DFT results

Calculations on a (11-20)-oriented surface of Zn2SeTe in #160 (film thickness 4.1 Å) with HSE06@PBE yield a calculated E_gap of 3.3 eV. As measured, bulk ZnSe0.5Te0.5 (alloy, F-43m) has a band gap of 2.3 eV.

With DFT (PBE), we obtain for Y2Ga2AlN5 in #8 a calculated E_gap of 1.8 eV.

With PW91, we obtain for a free-standing 2D crystal of WVSe4 a calculated E_gap of 0.0 eV.

Calculations on Ga7P4Sb3 in #146 with HSEsol yield a calculated E_gap of 1.4 eV.

With HSE06@PBE, we obtain for a free-standing 2D crystal of germanium carbide (GeC) in #187 (2L) a calculated E_gap of 2.4 eV.

Calculations on a sheet of HfS3 with DFT (r2SCAN) yield a calculated E_gap of 1.5 eV.

With DFT (PBE), we obtain for a (001)-oriented surface of nickel (Ni) (film thickness 19.3 Å) a calculated E_gap of 0.0 eV. As measured, bulk Ni (Fm-3m) has a band gap of 0 eV (a metal, no gap).

With HSE06@PBE, we obtain for a (110)-oriented surface of cubic tripotassium antimonide (film thickness 8.9 Å) a calculated E_gap of 0.6 eV. As measured, K3Sb (cubic, Fm-3m) has a band gap of 1.4 eV (p-type photocathode).

Calculations on indium(II) sulfide (InS) in #194 with PBEsol+D3(BJ) yield a calculated E_gap of 0.7 eV. In experiments on InS (orthorhombic, Pnnm), the band gap is 2.07 eV (4.2 K).

Calculations on PbZnS2 in #160 with GLLB-SC yield a calculated E_gap of 2.0 eV.

With DFT (LDA), we obtain for alpha-trilithium antimonide a calculated E_gap of 0.3 eV. Experimentally, it has a band gap of 1.0 eV (α, Na3As type, thermal gap, approximate).

Calculations on a free-standing 2D crystal of CdI2-type stannic selenide (1 monolayer) with HSE06@PBE yield a calculated E_gap of 1.4 eV. In experiments on bulk SnSe2 (P-3m1), the band gap is 1.02 eV.

With HSE03, we obtain for the (100) surface of tetragonal SrTiO3 in I4/mcm (8.3 Å film) a calculated E_gap of 3.6 eV. In the lab, bulk SrTiO3 (perovskite, I4/mcm) shows a band gap of 3.26 eV (single crystal, 3 K, optical absorption).

With HSE06@PBE, we obtain for a free-standing 2D crystal of W3S4Se2 in #8 (1 monolayer) a calculated E_gap of 2.4 eV.

Calculations on Cd3HgS4 in #8 with PBE0@PBE yield a calculated E_gap of 2.4 eV.

Calculations on a (110)-oriented surface of aluminium arsenide (AlAs) (film thickness 8.1 Å) with hybrid DFT (HSE06) yield a calculated E_gap of 1.9 eV. When bulk AlAs (F-43m) is measured, the band gap is 2.13 eV (indirect).